First-principles data

When Ge4SeTe3 [Cm] is calculated with PET-OMAD-S (machine-learned potential), the formation enthalpy is -0.13 eV/atom.
When SnCd3STe3 [P3m1, #156] is calculated with HSE06, the formation enthalpy is -0.48 eV/atom.
We ran MS1 on Pb2TiBiSe6 [R-3, #148] (-3% biaxial strain parallel to (0001), zero out-of-plane strain) and found that its DOS within ~0.2 eV of EF is 0.465 states/eV per atom.
When neodymium gallium oxide [Pm-3m, #221] is calculated with r2SCAN, the reflectance R at λ = 589 nm is 14.64 %, the refractive index at 589 nm is 2.231, the extinction coefficient k at 589 nm is 0.126, the refractive index at 193 nm is 2.624 and the extinction coefficient k at 193 nm is 0.688.
When In7P4Sb3 [R3m, #160] is calculated with r2SCAN, the density is 5.177 g/cc, the average nearest-neighbour interatomic distance is 2.626 Å, the lattice parameter along the a axis is 4.369 Å, the lattice parameter c is 75.25 Å and the avg. NN distance at the In site (4 neighbors) is 2.683 Å.
When Hf3PdCoAgAl3 [P-6, #174] is calculated with BEEF-vdW, the cell volume per atom is 17.3 Å³ per atom.
We ran r2SCAN on Ba2CdPb7 [P-4m2, #115] and found that its cell volume per atom is 35.7 Å³ per atom.
We ran SevenNet-l3i5 (machine-learned potential) on Mg6NiGa2 [P-62m, #189] (remark: without LO-TO splitting) and found that its maximum zone-center phonon frequency (no LO-TO splitting) is 234 cm-1.
When Fe2MnPt [Fm-3m] is calculated with PBEsol+DMFT, the highest long-lived on-site d-electron moment in the paramagnetic (PM) phase is 3.456 μB and the instantaneous d-shell moment (maximum over sites) is 3.647 μB.
We ran PBEsol on HfV2C2 [Immm, #71] (remark: without LO-TO splitting) and found that its maximum zone-center phonon frequency (no LO-TO splitting) is 711 cm-1.
We ran optB88-vdW on HfFe4Cu [F-43m, #216] and found that its DOS within ~0.2 eV of EF is 1.116 states/eV per atom, its spin polarisation in the vicinity of the Fermi level is -39.03 % and its maximum local spin moment is 1.825 μB.
Measurements on CuSbS2 (Pnma) find a = 6.021, b = 3.802, c = 14.501 Å (orthorhombic chalcostibite, powder XRD, on the paper's own axes) and a density of 5.011 g/cm³ (chalcostibite, calculated from X-ray cell). We ran HSE06 on chalcostibite CuSbS2 [Pnma] and found that its lattice parameter along the a axis is 6.058 Å, its unit-cell edge length b is 3.802 Å, its lattice parameter c is 14.56 Å, its density is 4.940 g/cc, its average nearest-neighbour interatomic distance is 2.350 Å and its minimum distance from S to its nearest neighbors is 2.317 Å.
We ran HSE06 on Ni2InSn3 [P-4m2, #115] and found that its DOS within ~0.4 eV of EF is 0.270 states/eV per atom.
We ran r2SCAN on Cr4CoNiB4 [Pmmm, #47] (-2% equibiaxial strain in (100)) and found that its maximum distance from Co to its first-shell neighbors is 1.987 Å and its out-of-plane strain ε⊥ for the (100) orientation is 1.937 %.
When D019 MoIr3 (-1.5% equibiaxial strain in (0001)) is calculated with MS2, the calculated bandgap energy is 0.00 eV.
When CsCrSb2S7 [C2] (spins parallel) is calculated with r2SCAN (remark: doubtful: the cell isn't fully relaxed), the cell volume per atom is 30.5 Å³ per atom.
When Co2Pt2Cu3 [C2/m, #12] is calculated with vdW-DF, the DOS within ~0.2 eV of EF is 1.051 states/eV per atom, the spin polarisation in the vicinity of the Fermi level is -66.15 % and the maximum local spin moment is 1.691 μB.
We ran PBEsol+DMFT on Mg3MoN4 [Pmn21, #31] (+0.75% equibiaxial strain in (010)) and found that its highest long-lived on-site d-electron moment in the paramagnetic (PM) phase is 0.032 μB and its instantaneous d-shell moment (maximum over sites) is 1.650 μB.
We ran SCAN+rVV10 on Cs3RbSe2 [P-4m2] and found that its formation enthalpy is -1.26 eV/atom.
We ran r2SCAN on tungsten digermanide [I4/mmm, #139] (+3.6% biaxial strain parallel to (001), zero out-of-plane strain) and found that its DOS within ~0.2 eV of EF is 0.206 states/eV per atom, its mean carrier speed at the Fermi energy is 4.133 10⁵ m/s, its total energy per atom referenced to zero strain is 51.87 meV per atom and its ⟨σ∥⟩ (tension positive) is 13.99 GPa.
We ran r2SCAN+rVV10 on Ba2MnPtN [P4/mmm, #123] (at a pressure of 4 GPa) (remark: doubtful: differences from other cells or methods may come from unequal k-meshes, smearings or other settings) and found that its maximum local spin moment is 3.269 μB.
We ran HSE06 on CdHg2ZnTe4 [I-4] and found that its calculated lowest direct band-gap energy E_dir is 0.804 eV.
When ordered Mg0.75Zn0.25Se0.25S0.5Te0.25 [Fmm2, #42] is calculated with PBEsol, the formation enthalpy is -1.06 eV/atom.
When TiVB2 [Amm2, #38] is calculated with TM, the cell volume per atom is 9.7 Å³ per atom.
We ran r2SCAN+rVV10 on Mg2ZnO3 [P21/m, #11] and found that its cell volume per atom is 11.0 Å³ per atom.
When A15 V3Ge ([110] axis strained uniaxially by -1.5%) is calculated with r2SCAN, the DOS within ~0.2 eV of EF is 1.367 states/eV per atom, the total energy per atom referenced to zero strain is 1.331 meV per atom and the uniaxial stress (+ tensile, − compressive) is -2.257 GPa.
We ran vdW-DF-C09 on BaPbTe2 [P4/mmm, #123] (remark: without LO-TO splitting) and found that its maximum zone-center phonon frequency (no LO-TO splitting) is 129 cm-1.
Experimentally, PdSn3 (Cmce) has a volume of 22.60 Å³/atom (diffraction). We ran r2SCAN on PdSn3 [Pmmn, #59] and found that its cell volume per atom is 23.4 Å³ per atom.
In the lab, unstrained B2O3 (α, hexagonal, P3121) shows a band gap of 9.0 eV. When alpha-boric oxide [P3121, #152] ([0001] axis strained uniaxially by +3%) is calculated with HSE06@PBE, the calculated bandgap energy is 8.46 eV.
When LiZrPdGa [P-43m, #215] is calculated with MACE-MPA-0 (machine-learned potential), the vL (polycrystal) is 4.341 km/s, the vt (polycrystal) is 2.159 km/s and the θD from elastic constants is 287.0 K.
When ScAg2O4 [I41/a, #88] is calculated with r2SCAN, the cell volume per atom is 11.6 Å³ per atom.
When Hf3Cr2C2N3 [R3m, #160] is calculated with optB88-vdW, the net spin moment is 0.35 μB per atom.